Simulation summary

PBEsol gives tetragonal ScCr₄C₄ (space group I4/m) a DOS within ~0.2 eV of EF of 0.759 states/eV per atom.

PBEsol+U+SOC predicts that double perovskite Ba₂NiMoO₆ has a net spin moment of 0.2 μB/atom.

PBEsol predicts that monoclinic Ba₂LuScAu₂Te₆ (space group C2/m) has an enthalpy of formation of -1.2 eV per atom.

In experiments on unstrained Si (Fd-3m), the volume is 20.02 Å³/atom (298 K, diffraction). modified Tersoff (force field) predicts that open-framework Si (Si24) (+1.6% uniaxial deformation along [001]) (remark: doubtful: it relaxed to a cell whose proportions differ from the given one's by over 8%) has a cell volume per atom of 22 Å^3/atom.

r2SCAN gives orthorhombic Nb₅Ru (space group Cmmm) (+4.5% [001]/[100] shear strain) a DOS within ~0.2 eV of EF of 0.744 states/eV per atom, a strain energy per atom of 4.817 meV per atom and a τ_shear of 1.914 GPa.

PET-OMat-S (machine-learned potential) gives Fe3GaGe2 (space group P6/mmm) (remark: without LO-TO splitting) a top zone-centre optical mode of 305 cm-1.

PET-OMat-S (machine-learned potential) predicts that U2CoPtGa (space group Pmc21) (remark: without LO-TO splitting) has a top zone-centre optical mode of 242 cm-1.

PET-OMat-S (machine-learned potential) gives tetragonal MgCoAu₂B (space group P4/mmm) a G_VRH of 31.56 GPa, a Young's modulus (Voigt–Reuss–Hill average) of 87.61 GPa, a second-order elastic constant C11 of 246.0 GPa, a second-order elastic constant C12 of 93.53 GPa, a second-order elastic constant C13 of 65.69 GPa and a second-order elastic constant C33 of 233.0 GPa.

r2SCAN predicts that cubic PuSn₃ (space group Pm3̄m) (remark: not the ground state) has a DOS within ~0.2 eV of EF of 0.980 states/eV per atom, a ⟨vF⟩ of 3.272 10⁵ m/s, a spin polarisation near the Fermi level of 55.34 % and a highest spin moment of any atom of 5.205 μ_B.

GLLB-SC predicts that hexagonal Ga₄SiC₄ (space group P6₃mc) has a computed smallest direct gap of 2.311 eV.

HSE06 predicts that tetragonal Zr₂NbSb (space group P4/mmm) (remark: doubtful: it includes the strain energy of another functional's geometry) has an enthalpy of formation of -0.5 eV per atom.

r2SCAN gives trigonal Hf₂Zr₂S₇Se (space group P3m1) (+1% uniaxial deformation along [0001]) a hole effective mass (harmonic mean over directions) of 0.328 m₀.

PBEsol gives Hf2Nb3Te4 (space group Cm) (+1.2% shear strain between [001] and [010]) a DOS within ~0.2 eV of EF of 0.444 states/eV per atom, a strain energy per atom of 0.608 meV per atom and a τ_shear of 0.730 GPa.

SCAN+rVV10 predicts that tetragonal CaTiIrAl (space group P4/nmm) (biaxially strained by -1.5% in the (110) plane, cell otherwise fixed) has a strain energy per atom of 7.590 meV per atom and a mean biaxial stress (tension positive) of -4.563 GPa.

MVS predicts that orthorhombic AgMnSnSe₄ (space group Imma) has a DOS within ~0.4 eV of EF of 0.290 states/eV per atom, a spin polarisation near the Fermi level of 58.51 % and a highest spin moment of any atom of 3.927 μ_B.

PET-OMat-S (machine-learned potential) gives monoclinic Sr₃RuO₆ (space group C2/m) (-0.5% uniaxial deformation along [100]) a strain energy per atom of 0.156 meV per atom and a uniaxial stress σ (positive in tension) of -0.666 GPa.

r2SCAN predicts that monoclinic ScO₂ (space group C2/m) ((001) plane strained biaxially by -1.2%) has an electron effective mass m* of 1.50 m₀.

r2SCAN+rVV10 predicts that PbH2S2 (space group P-3m1) has a bulk modulus of 20 GPa.

HSE06 gives rhombohedral Ge₃Si₄ (space group R3̄m) a DOS within ~0.2 eV of EF of 0.297 states/eV per atom.

rev-vdW-DF2 predicts that tetragonal CSe₂ (space group P4₂/mnm) (under an applied pressure of 3 GPa) has a cell volume per atom of 24 Å^3/atom.

MS1 gives Mn6Te5S (space group R32) (remark: not the ground state; doubtful: it relaxed to a cell whose proportions differ from the given one's by over 8%) an enthalpy of formation of -0.4 eV per atom.

HSE06 predicts that tetragonal K₂NaLaF₆ (space group I4/m) (biaxially strained by +1.5% in the (001) plane, cell otherwise fixed) has a computed smallest direct gap of 8.240 eV.

r2SCAN predicts that CSi4 (space group Imm2) has a S-wave velocity of the polycrystalline material of 5.801 km s⁻¹ and an elastic-constant Debye temperature TD of 763.1 K.

r2SCAN predicts that tetragonal Hf₂N (space group I4₁/amd) (in the Ti₂N lattice) has a reflectance (589 nm) of 56.98 %, a refractive index at a wavelength of 589 nm of 3.005, an imaginary refractive index (589 nm) of 3.450, a refractive index at a wavelength of 193 nm of 1.852 and an imaginary refractive index (193 nm) of 1.438.

r2SCAN predicts that tetragonal CaMn₂P₂ (space group I4/mmm) has a net spin moment of 0.6 μB/atom.

In experiments on Sr2SiS4 (P21/m), the optical gap is 4.35 eV (roughly, the onset of absorption, at an unstated temperature, by diffuse reflectance, on a powder). DSH gives orthorhombic Sr₂SiS₄ (space group Ama2) a computed smallest direct gap of 5.166 eV.

rev-vdW-DF2 gives AuBi (space group Pmma) a DOS within ~0.2 eV of EF of 0.487 states/eV per atom.

mBJ gives rhombohedral KTlC₂O₆ (space group R3̄) an onset energy of strong light absorption (abs. coeff. 10/μm) of 4.476 eV, a reflectance (589 nm) of 5.973 %, a refractive index at a wavelength of 589 nm of 1.647, an imaginary refractive index (589 nm) of 0.000, a refractive index at a wavelength of 193 nm of 1.610 and an imaginary refractive index (193 nm) of 0.641.

optB88-vdW+SOC gives rhombohedral Mg₂Fe₃Ga (space group R3̄m) a net spin moment of 1.0 μB/atom.

B3PW91 predicts that monoclinic HgMoO₄ (space group P2/c) has an onset energy of strong light absorption (abs. coeff. 10/μm) of 4.024 eV, a reflectance (589 nm) of 17.75 %, a refractive index at a wavelength of 589 nm of 2.456, an imaginary refractive index (589 nm) of 0.000, a refractive index at a wavelength of 193 nm of 2.047 and an imaginary refractive index (193 nm) of 1.635.

HSE06 gives monoclinic CuTiS₃ (space group P2₁/m) a DOS within ~0.2 eV of EF of 0.208 states/eV per atom.

PBEsol gives AlYAu2 (space group Fm-3m) a density ρ of 11.09 g/cm^3, an average nearest-neighbor distance of 2.916 Å, a lattice constant a of 6.734 Å and an average distance from the Au site to its 8 nearest neighbors of 2.916 Å.